Simulation summary

Calculations on the Ni-Zn compound NiZn3 (space group I4/mmm, No. 139) with DFT (r2SCAN) yield a density of 8.42 g/cm³, an energy above competing phases of 33 meV/atom, a cohesive energy of 2.44 eV/atom and a states at Fermi level of 0.26 per eV per atom.
Calculations on BaMg2V2O8 (space group P-3) with r2SCAN+U yield a bulk modulus of 68 GPa.
Calculations on rubidium barium osmium oxide (Rb2BaOsO6) (space group C2/m, No. 12) with DFT (r2SCAN) yield a computed band gap of 1.3 eV.
Calculations on AsNi5Te2 (space group I4/mmm, No. 139) with r2SCAN+rVV10 yield a volume of 16 Å³/atom.
Calculations on a (110)-oriented surface of Nd-Pt-Zn compound NdPt2Zn9 (space group I41/amd, No. 141) with DFT (r2SCAN) (remark: perhaps lowered by a distortion) yield a surface energy of 1.1 J/m2.
Calculations on MgO8Si2Sr3 (space group C2/c, No. 15) with DD-r2SCANH with spin-orbit coupling yield a computed band gap of 8.4 eV. In the lab, MgO8Si2Sr3 (monoclinic P21/a, P21/c) shows a band gap of 5.96 eV (powder, diffuse reflectance spectroscopy).
Calculations on pyrochlore Ca2O7Sb2 with r2SCAN+rVV10 yield a formation energy of -2.4 eV/atom.
With r2SCAN+rVV10, we obtain for Ag2BeGeSe4 (space group I-4) a binding energy of a hydrogen-like donor of 18.1 meV, an orbital radius of a hydrogen-like donor of 37.6 Å and a static permittivity that screens a point charge of 10.6.